First-principles data

optB86b-vdW predicts that PbBi2O4 in Cmcm has a ΔHf of -1.2 eV per atom. r2SCAN predicts that Ac4 O10 Sc3 in P2_1/c has a ΔHf of -3.7 eV per atom. r2SCAN+rVV10 predicts that As1 O4 Tl1 in I4_1/amd has a ΔHf of -1.1 eV per atom. r2SCAN+rVV10 gives Al1 As2 Tl1 in P-4m2 a ΔHf of -0.2 eV per atom. r2SCAN+rVV10 gives Bi2SiO4(SO4) in I-4 a ΔHf of -1.8 eV per atom. r2SCAN gives V2W in P-3m1 a ΔHf of -0.1 eV per atom. HSEsol gives Mg13GeTe7Se7 in R3 a ΔHf of -1.1 eV per atom. r2SCAN predicts that As4 Hf3 Pd4 in Pm has a ΔHf of -0.8 eV per atom. r2SCAN gives Ca4La5Ge10 in Cmmm a ΔHf of -0.8 eV per atom. r2SCAN gives rocksalt PrN a ΔHf of -1.5 eV per atom. In experiments on PrN (Fm-3m), the formation enthalpy is -321.3 kJ/mol (powder, 298 K, oxide melt solution calorimetry). r2SCAN+rVV10 gives BaZnGeO in P4/nmm a ΔHf of -1.3 eV per atom. r2SCAN predicts that NaCoAl4 in Pmma has a ΔHf of -0.2 eV per atom. r2SCAN predicts that N3 Sc1 Ti5 in Imma has a ΔHf of -1.4 eV per atom. r2SCAN gives Cs3Cu2Cl5 in Pnma a ΔHf of -1.6 eV per atom. r2SCAN+rVV10 gives Al2 Ga2 Sb2 Si1 Te1 in C2 a ΔHf of -0.2 eV per atom. r2SCAN gives Ga2 Pt5 in Ibam a ΔHf of -0.4 eV per atom. r2SCAN+rVV10 predicts that As1 Nb3 Si5 in C2 has a ΔHf of -0.5 eV per atom. r2SCAN predicts that As3 Cu8 Se1 in Pmma has a ΔHf of 0.0 eV per atom. r2SCAN predicts that Cu1 O12 Sc7 in R3 has a ΔHf of -3.4 eV per atom. r2SCANh gives Li2CdSi2Te2Se4 in Fdd2 a ΔHf of -0.7 eV per atom. r2SCAN+rVV10 gives Cl8 In2 Mn3 in C2/m a ΔHf of -1.4 eV per atom. r2SCAN predicts that As6 H1 Hf4 Si2 in Cmm2 (treated as non-magnetic) has a ΔHf of -0.7 eV per atom. r2SCAN gives Ga1 Li2 O8 Rh1 Ti2 in Cmc2_1 a ΔHf of -2.4 eV per atom. r2SCAN+rVV10 gives Mo4 Si1 Te8 in F-43m a ΔHf of -0.2 eV per atom.